crystal, symmetry, lab value, method, mean static permittivity, mean polar phonon [meV], mean phonon [meV]
rhombohedral Sc6WO12, R-3, -, r2SCAN meta-GGA, 27.2, 79, 47
tetragonal MgTa2O6, P42/mnm, "static permittivity 28 (powder, microwave dielectric measurement)", r2SCAN meta-GGA, 28.8, 88, 48
tetragonal Hg3BeTe4, I-42m, -, r2SCAN meta-GGA, 19.0, 13, 16
zinc-blende CdS, F-43m, "CdS (wurtzite, zincblende): static permittivity 8.9 (300 K)", r2SCAN meta-GGA, 9.1, 36, 21